DFT results

At the PBEsol level, Fr₃Na₂AgSbP (space group No. 160) shows a cell volume per atom of 35 Å³ per atom.
At the GFN1-xTB (tight binding) level, TaW3Se8 (space group P-6m2) (+1.6% biaxial strain in the (0001) plane) shows an electronic DOS in a window of about ±0.4 eV centered on the Fermi energy of 0.296 states/eV per atom, an energy difference ΔE with respect to the unstrained lattice of 5.342 meV/atom and a direction-averaged in-plane stress σip (positive for tension) of 2.876 GPa.
According to rVV10, La3S4 (space group R-3m) has a cell volume per atom of 29 Å³ per atom. As measured, La3S4 (I-43d) has a volume of 23.52 Å³/atom (diffraction).
According to LDA, Cu₂Ga₂S₅ (space group No. 194) has an electronic DOS in a window of about ±0.4 eV centered on the Fermi energy of 0.460 states/eV per atom.
At the PET-OMat-S (machine-learned potential) level, CdZn4S2Se3 (space group Imm2) (-1% biaxial strain in the (100) plane) shows an energy difference ΔE with respect to the unstrained lattice of 1.619 meV/atom and a direction-averaged in-plane stress σip (positive for tension) of -1.111 GPa.
According to PET-OMat-S+D3(BJ) (machine-learned potential), Y2ScAlN4 (space group C2/m) has a lowest ω_opt(Γ) (< 0 if imaginary) of 109.2 1/cm.
According to r2SCAN, Pb₂SnTi₃O₉ (space group No. 65) has a formation energy of -2.5 eV atom⁻¹.
At the RS-DDH level, In₂Zn₂O₅ (space group No. 164) shows a theoretical smallest valence-to-conduction band gap at the same k-point of 2.763 eV.
According to PBEsol, hexagonal diamond Si has a Voigt–Reuss–Hill shear modulus of 60.42 GPa, an isotropic Young's modulus in the Voigt–Reuss–Hill (VRH) scheme of 149.2 GPa, an elastic stiffness coefficient c11 of 184.9 GPa, an elastic stiffness coefficient c12 of 54.60 GPa and an elastic stiffness coefficient c13 of 38.50 GPa. Experimentally, Si (Fd-3m) has a shear modulus of 66.7 GPa (298 K, Voigt-Reuss-Hill average) and a Young's modulus of 160 GPa (300 K, nominal value).
According to HSE06, GeH4 (space group C2/c) has a theoretical smallest valence-to-conduction band gap at the same k-point of 2.124 eV.
At the DSH level, MgSbTe₂Br (space group No. 12) shows a theoretical smallest valence-to-conduction band gap at the same k-point of 2.030 eV.
According to PBEsol, AuSnSb (space group No. 215) (remark: doubtful) has an electronic DOS in a window of about ±0.4 eV centered on the Fermi energy of 0.336 states/eV per atom and a ΔE vs. F-43m order of 3.451 meV/atom.
At the PBEsol level, Ca₃CePd₄ (space group No. 123) shows a cell volume per atom of 21 Å³ per atom.
According to HSE06, CsAg₂AuS₂ (space group No. 15) (fixed RbAg₂AuS₂ cell) has a theoretical VBM–CBM gap of 2.6 eV.
At the MACE-MPA-0+D3(BJ) (machine-learned potential) level, MgIn₂SeSTe₂ (space group No. 8) shows an energy relative to the P1 ordering with 67% unlike pairs of 3.041 meV/atom.
At the SevenNet-0 (machine-learned potential) level, Ga₄Al₂PSb₅ (space group No. 146) (biaxial ε∥ = -3%, (10-10) plane) shows an energy difference ΔE with respect to the unstrained lattice of 11.01 meV/atom and a direction-averaged in-plane stress σip (positive for tension) of -2.003 GPa.
At the CAM-B3LYP level, SO2 (space group P21) (at 1.5 GPa) shows a theoretical VBM–CBM gap of 7.3 eV.
According to HSE06, spinel Ge₃N₄ (biaxial ε∥ = -1.6%, (110) plane) has a theoretical VBM–CBM gap of 3.3 eV.
At the WC level, B20 CrGe (space group P213) (-3% biaxial strain in the (001) plane) shows a magnetization M of 0.3 Bohr magnetons per atom.
According to r2SCAN, ordered Ga₀.₂Al₀.₈P (space group No. 119) has a B0 of 90 GPa.
At the MS0 level, LaYAl₂ (space group No. 123) shows a formation energy of -0.4 eV atom⁻¹.
At the PBE0@PBE level, a two-dimensional structure of Sb₂Te₃ shows an ionisation energy of 5.4 eV.
According to rVV10, CTe₂ (space group No. 64) (under 0.5 GPa) has a B0 of 13 GPa.
At the PET-OMat-S (machine-learned potential) level, Rh3Ir5 (space group I-4m2) shows a cell volume per atom of 14 Å³ per atom.